Computed values

Within HSE, Li2BeSiO4 [Pc] is found to have a calculated bandgap of 8.1 eV. cubic ZrOSe [P213] was studied in HSE, where its calculated bandgap equals 2.9 eV. Within DD-r²SCANH with spin-orbit coupling, monoclinic GaNbO4 (gallium orthoniobate) [C2/m] is found to have a calculated bandgap of 6.1 eV. triclinic ordered Hg0.125Cd0.875GaPS [P1] was studied in r²SCANh, where its calculated bandgap equals 2.2 eV. Within an optimally tuned hybrid with spin-orbit coupling, cubic Bi12GeO20 [I23] is found to have a calculated bandgap of 3.5 eV. As measured, it has a band gap of 3.25 eV (optical). orthorhombic Sc7Cu2Te2 [Imm2] was studied in r²SCAN, where its calculated bandgap equals 0.0 eV. Within DD-RSH-CAM with spin-orbit coupling, trigonal Sr3ZnNb2O9 (strontium zinc niobate) [P-3m1] is found to have a calculated bandgap of 5.5 eV. rhombohedral RbLuSe2 [R-3m] was studied in HSE, where its calculated bandgap equals 2.8 eV. Within HSE, trigonal CaZn2As2 [P-3m1] is found to have a calculated bandgap of 1.2 eV. Within HSE, YMoN2 [P63/mmc] is found to have a calculated bandgap of 0.0 eV. Within G0W0 with spin-orbit coupling, triclinic Pb3(BO3)2 [P-1] is found to have a calculated bandgap of 3.7 eV. Gd8InAl7O24 [P-1] was studied in HSE, where its calculated bandgap equals 7.0 eV. Within HSE, HoAgTeS [P3m1] (remark: 4f levels left out) is found to have a calculated bandgap of 2.1 eV. Within DD-r²SCANH, orthorhombic Ca2PN3 [Cmce] is found to have a calculated bandgap of 4.6 eV. Within HSE, orthorhombic La2ZnO4 [Pnma] is found to have a calculated bandgap of 4.4 eV. AgGa7Si8O28 [P1] was studied in HSE, where its calculated bandgap equals 1.8 eV. Within HSE, orthorhombic BaO3 [Aea2] is found to have a calculated bandgap of 4.5 eV. Within r²SCAN+rVV10, Ag2ZnSnSeS3 [Cm] is found to have a calculated bandgap of 0.5 eV. triclinic In5SnSb3Te [P1] (start: HSE06) was studied in GW (G0W0@HSE06), where its calculated bandgap equals 0.3 eV. trigonal Ba24Pt3Ti20SnO72 [P3m1] was studied in HSE, where its calculated bandgap equals 3.5 eV. Within an optimally tuned hybrid with spin-orbit coupling, AgZnInS3 [Cm] is found to have a calculated bandgap of 1.9 eV. CuGaSnS4 [Imma] was studied in HSE06+D3, where its calculated bandgap equals 1.6 eV. trigonal ordered LiBr0.5Cl0.5 [P3m1] was studied in r²SCAN, where its calculated bandgap equals 5.8 eV. BaCa(O2)2 [P-1] was studied in evGW0, where its calculated bandgap equals 6.2 eV.